First-principles data

Crystal  Space group  Functional  Bulk modulus B0 [GPa]  observed
BiCa3O6  R-3  r2SCAN meta-GGA  97  -
Al3FeMn2  P4/mmm  r2SCAN meta-GGA  119  -
Heusler AlMnRh2  -  r2SCAN meta-GGA  198  -
NiAs-type PtSn  P63/mmc  r2SCAN meta-GGA  146  -
CaNiSi3  I4mm  r2SCAN meta-GGA  105  -
tellurobismuthite (dibismuth tritelluride)  -  r2SCAN+rVV10  29  bulk modulus 28.1 GPa (powder, equation-of-state fit below 3.2 GPa)
AuBaNSr  R3m  r2SCAN meta-GGA  43  -
Sb2TeS2  C2/m  r2SCAN+rVV10  23  -
MnCo2Sn3  Cmmm  r2SCAN meta-GGA  98  -
GaO5ScSr2  Ima2  r2SCAN meta-GGA  123  -
orthorhombic antiperovskite OSiSr3  -  r2SCAN+rVV10  52  -
Mg2TiO4  P4322  r2SCAN meta-GGA  160  Mg2TiO4 (cubic inverse spinel, Fd-3m): bulk modulus 152 GPa (ultrasonic measurements)
Ni4Zn  I4/m  r2SCAN meta-GGA  196  -
hexagonal perovskite Ba3MgO9Sb2  -  r2SCAN meta-GGA  111  -
Co3Cu3O12Te2  I2_13  r2SCAN+U  162  -
CdMgS4Zn2  I-42m  r2SCAN meta-GGA  68  -
tiemannite (mercury(II) selenide)  -  r2SCAN meta-GGA  50  bulk modulus 51.6 GPa (zinc blende, high-pressure elastic constant measurement)
B4Mn3Mo3  Amm2  r2SCAN meta-GGA  250  -
Zr4CuGe  I422  r2SCAN meta-GGA  117  -
AgZnInTe3  C222  r2SCAN meta-GGA  45  -
Si2N3H  Cmc21  r2SCAN+rVV10  112  -
AuPd  R-3m  r2SCAN meta-GGA  170  -
Co4Pt  I4/m  r2SCAN meta-GGA  206  -
Ca3Pd4Si4  Immm  r2SCAN meta-GGA  95  -
BiInS2  P2_1/m  r2SCAN meta-GGA  47  -
rock-salt burnt lime  Fm-3m  r2SCAN meta-GGA  117  bulk modulus 105.9 GPa (lime, adiabatic, ultrasonic)
Ba2NiO6U  Fm-3m  r2SCAN meta-GGA  126  -
MoNTa  P4/nmm  r2SCAN meta-GGA  323  -
CrInO3  Pnma  r2SCAN+U  213  -
As5BrCa8  I-4  r2SCAN+rVV10  46  -
FeB-type manganese monoboride  -  r2SCAN meta-GGA  272  -
dipotassium trithionate (K2S3O6)  Pnma  r2SCAN meta-GGA  19  -